## MnGeTe2 (R-3m)
GGA-PBE results
highest magnetic moment on any atom: 4.17 Bohr magnetons
net magnetization: 0.00 T
magnitude of the spin polarisation of the Fermi-level density of states: 0.0 %
energy of the lowest non-ferromagnetic order relative to the ferromagnetic state: -62 meV per magnetic atom

## Mn2VBr6 (#10)
r2SCAN+rVV10 results
highest magnetic moment on any atom: 4.47 Bohr magnetons
net magnetization: 0.36 T
energy of the lowest non-ferromagnetic order relative to the ferromagnetic state: -14.3 meV per magnetic atom

## orthorhombic yttrium nickelate perovskite
GGA-PBE results
highest magnetic moment on any atom: 1.03 Bohr magnetons
net magnetization: 0.00 T
energy of the lowest non-ferromagnetic order relative to the ferromagnetic state: -1 meV per magnetic atom
observed: YNiO3 (phase not stated): ordered moment = 1.4 μB (for Ni, Ni2+ site, expanded octahedra, neutron diffraction)

## CsFeSnS3 (#42)
r²SCAN results
highest magnetic moment on any atom: 3.34 Bohr magnetons
net magnetization: 0.00 T
energy of the lowest non-ferromagnetic order relative to the ferromagnetic state: -417 meV per magnetic atom

## MnGaO2(OH)2 (#43)
r2SCAN+U results
highest magnetic moment on any atom: 3.36 Bohr magnetons
net magnetization: 0.00 T
energy of the lowest non-ferromagnetic order relative to the ferromagnetic state: -9.4 meV per magnetic atom

## GdZnCl5 (P4/n)
r²SCAN results
highest magnetic moment on any atom: 6.94 Bohr magnetons
net magnetization: 0.00 T
energy of the lowest non-ferromagnetic order relative to the ferromagnetic state: -1 meV per magnetic atom

## Cs4Mn3Cl12 (#229)
r2SCAN+U results
highest magnetic moment on any atom: 4.07 Bohr magnetons
net magnetization: 0.28 T
magnitude of the spin polarisation of the Fermi-level density of states: 100 %
energy of the lowest non-ferromagnetic order relative to the ferromagnetic state: 47.5 meV per magnetic atom

## EuIrSi (#109)
r²SCAN results
highest magnetic moment on any atom: 6.66 Bohr magnetons
net magnetization: 0.00 T
magnitude of the spin polarisation of the Fermi-level density of states: 0.0 %
energy of the lowest non-ferromagnetic order relative to the ferromagnetic state: -12 meV per magnetic atom

## Cr2NbWO8 (#65)
r²SCAN results
remark: the magnetic order is undecided
highest magnetic moment on any atom: 2.39 Bohr magnetons
net magnetization: 0.00 T
magnitude of the spin polarisation of the Fermi-level density of states: 0.0 %
energy of the lowest non-ferromagnetic order relative to the ferromagnetic state: -3 meV per magnetic atom

## Gd2Lu3P4 (#166)
r2SCAN+rVV10 results
highest magnetic moment on any atom: 7.14 Bohr magnetons
net magnetization: 0.00 T
magnitude of the spin polarisation of the Fermi-level density of states: 0.0 %
energy of the lowest non-ferromagnetic order relative to the ferromagnetic state: -35.7 meV per magnetic atom

## chromium diboride (#194)
r²SCAN results
highest magnetic moment on any atom: 0.45 Bohr magnetons
net magnetization: 0.00 T
magnitude of the spin polarisation of the Fermi-level density of states: 0.0 %
energy of the lowest non-ferromagnetic order relative to the ferromagnetic state: -2 meV per magnetic atom
observed: CrB2 (hexagonal C32 (AlB2-type), P6/mmm): ordered moment = 0.5 μB (single crystal, for Cr, neutron scattering)

## Y2Fe14Co3 (#166)
r²SCAN results
highest magnetic moment on any atom: 2.96 Bohr magnetons
net magnetization: 1.87 T
magnitude of the spin polarisation of the Fermi-level density of states: 39 %
energy of the lowest non-ferromagnetic order relative to the ferromagnetic state: 137 meV per magnetic atom

## CrBe3 (#194)
r²SCAN results
highest magnetic moment on any atom: 1.99 Bohr magnetons
net magnetization: 0.00 T
magnitude of the spin polarisation of the Fermi-level density of states: 0.0 %
energy of the lowest non-ferromagnetic order relative to the ferromagnetic state: -98 meV per magnetic atom

## YNi3Fe4O12 (#204)
r²SCAN results
remark: the magnetic order is undecided
highest magnetic moment on any atom: 3.43 Bohr magnetons
net magnetization: 0.78 T
magnitude of the spin polarisation of the Fermi-level density of states: 69 %

## MnAg7O2 (C2/m)
r²SCAN results
highest magnetic moment on any atom: 3.08 Bohr magnetons
net magnetization: 0.00 T
magnitude of the spin polarisation of the Fermi-level density of states: 0.0 %
energy of the lowest non-ferromagnetic order relative to the ferromagnetic state: -38 meV per magnetic atom

## yttrium monobromide (#166)
r2SCAN+D4 results
highest magnetic moment on any atom: 0.30 Bohr magnetons
net magnetization: 0.16 T
magnitude of the spin polarisation of the Fermi-level density of states: 78 %
energy of the lowest non-ferromagnetic order relative to the ferromagnetic state: 1 meV per magnetic atom

## CrGeNbO6 (P42nm)
r2SCAN+U results
highest magnetic moment on any atom: 2.41 Bohr magnetons
net magnetization: 0.00 T
energy of the lowest non-ferromagnetic order relative to the ferromagnetic state: -4.2 meV per magnetic atom

## Co3Mn4O8 (#166)
r2SCAN+U results
highest magnetic moment on any atom: 4.23 Bohr magnetons
net magnetization: 0.65 T
energy of the lowest non-ferromagnetic order relative to the ferromagnetic state: -55 meV per magnetic atom

## potassium tetrafluorocuprate(II) (#139)
r2SCAN+rVV10 results
remark: the magnetic order is undecided
highest magnetic moment on any atom: 0.77 Bohr magnetons
net magnetization: 0.11 T
energy of the lowest non-ferromagnetic order relative to the ferromagnetic state: 0.0 meV per magnetic atom

## HfVF6 (#225)
r2SCAN+U results
highest magnetic moment on any atom: 2.27 Bohr magnetons
net magnetization: 0.00 T
energy of the lowest non-ferromagnetic order relative to the ferromagnetic state: -2 meV per magnetic atom

## Ag2ZnFe2S5 (#9)
r²SCAN results
highest magnetic moment on any atom: 3.47 Bohr magnetons
net magnetization: 0.00 T
energy of the lowest non-ferromagnetic order relative to the ferromagnetic state: -354 meV per magnetic atom

## CsCrS2 (#166)
GGA-PBE results
highest magnetic moment on any atom: 2.80 Bohr magnetons
net magnetization: 0.00 T
energy of the lowest non-ferromagnetic order relative to the ferromagnetic state: 0.0 meV per magnetic atom

## iron tungstate (#216)
GGA-PBE results
highest magnetic moment on any atom: 3.19 Bohr magnetons
net magnetization: 0.29 T
magnitude of the spin polarisation of the Fermi-level density of states: 100 %
energy of the lowest non-ferromagnetic order relative to the ferromagnetic state: 29 meV per magnetic atom
observed: FeWO4 (P2/c): ordered moment = 4.75 μB (for Fe, 30 K, neutron powder diffraction)

## FeO (C2/m)
r2SCAN+U results
highest magnetic moment on any atom: 3.34 Bohr magnetons
net magnetization: 0.00 T
energy of the lowest non-ferromagnetic order relative to the ferromagnetic state: -56 meV per magnetic atom
observed: FeO (Fm-3m): ordered moment = 4.03 μB (for Fe, for the composition Fe₀.₉₉O, at 8 K, by neutron diffraction, on a powder)

## SrCoF5 (C2/c)
PBE+U results
highest magnetic moment on any atom: 3.01 Bohr magnetons
net magnetization: 0.00 T
energy of the lowest non-ferromagnetic order relative to the ferromagnetic state: -41 meV per magnetic atom

## MnTi3O6 (#1)
r2SCAN+U results
remark: the magnetic order is undecided
highest magnetic moment on any atom: 4.12 Bohr magnetons
net magnetization: 0.32 T
energy of the lowest non-ferromagnetic order relative to the ferromagnetic state: -29 meV per magnetic atom

## Mn(BF4)F2 (#4)
r2SCAN+U+rVV10 results
remark: the magnetic order is undecided
highest magnetic moment on any atom: 3.28 Bohr magnetons
net magnetization: 0.50 T
energy of the lowest non-ferromagnetic order relative to the ferromagnetic state: 0.0 meV per magnetic atom

## BaTiO2F (#123)
GGA-PBE results
highest magnetic moment on any atom: 0.64 Bohr magnetons
net magnetization: 0.00 T
magnitude of the spin polarisation of the Fermi-level density of states: 0.0 %
energy of the lowest non-ferromagnetic order relative to the ferromagnetic state: -27 meV per magnetic atom

## GdLuO3 (#62)
r²SCAN results
highest magnetic moment on any atom: 6.85 Bohr magnetons
net magnetization: 0.00 T
energy of the lowest non-ferromagnetic order relative to the ferromagnetic state: -1 meV per magnetic atom

## LaCo2 (#141)
r²SCAN results
highest magnetic moment on any atom: 1.61 Bohr magnetons
net magnetization: 0.47 T
magnitude of the spin polarisation of the Fermi-level density of states: 35 %

## cesium chromium triiodide (#15)
r²SCAN results
highest magnetic moment on any atom: 3.69 Bohr magnetons
net magnetization: 0.00 T
energy of the lowest non-ferromagnetic order relative to the ferromagnetic state: -8.5 meV per magnetic atom
observed: CsCrI3 (β, Pbcn): ordered moment = 3.16 μB (for Cr, 1.2 K, neutron diffraction)

## delafossite PdCrO2
r²SCAN results
highest magnetic moment on any atom: 2.34 Bohr magnetons
net magnetization: 0.00 T
magnitude of the spin polarisation of the Fermi-level density of states: 0.0 %
energy of the lowest non-ferromagnetic order relative to the ferromagnetic state: -38 meV per magnetic atom
observed: ordered moment = 2.2 μB (delafossite, single crystal, for Cr, 2 K, single-crystal neutron diffraction)